First-principles data

At the DFT (PBEsol) level, cubic intermetallic LiAgPtSn in #216 shows a volume of 16.3 Å³/atom. At the PET-OMAD-S+D3(BJ) (machine-learned potential) level, tetragonal SnSi₇C₈ in #115 shows a volume of 10.8 Å³/atom. According to rigid-ion Morse (force field), trigonal magnesium zinc oxide Mg₅ZnO₆ in #164 has a volume of 9.4 Å³/atom. At the DFT (r2SCAN) level, BaSnF6 in R-3m shows a volume of 15.1 Å³/atom. At the DFT (LDA) level, Ti3GaC in Pm-3m shows a volume of 13.6 Å³/atom. At the DFT (r2SCAN) level, HgP2 in Pna21 shows a volume of 23.1 Å³/atom. At the DFT (PBEsol) level, tetragonal Si₅Ge in #119 shows a volume of 20.4 Å³/atom. At the DFT (r2SCAN) level, orthorhombic Cs₃VO₂S₂ in #44 (remark: doubtful: it relaxed to a cell whose proportions differ from the given one's by over 8%) shows a volume of 31.9 Å³/atom. According to rev-vdW-DF2, rhombohedral platinum telluride PtTe in #166 has a volume of 24.0 Å³/atom. In experiments on it, the volume is 22.65 Å³/atom (diffraction). According to PET-OMat-S (machine-learned potential), CsMg4P3 in P4/mmm has a volume of 25.6 Å³/atom. At the MS0 level, beta-GaN shows a volume of 11.3 Å³/atom. Measurements on GaN (P63mc) find a volume of 11.52 Å³/atom (diffraction). At the DFT (r2SCAN) level, CaHfPt2Al in I-4m2 shows a volume of 20.6 Å³/atom. According to HISS, trigonal In₄NAs₂P in #156 has a volume of 23.8 Å³/atom. At the hybrid DFT (HSE06) level, rhombohedral InGa₃AsSb₃ in #160 shows a volume of 28.9 Å³/atom. According to DFT (PBEsol), hexagonal sodium telluride NaTe in #194 has a volume of 31.1 Å³/atom. At the hybrid DFT (HSE06) level, tetragonal titanium oxide Ti₃O₄ in #139 shows a volume of 9.8 Å³/atom.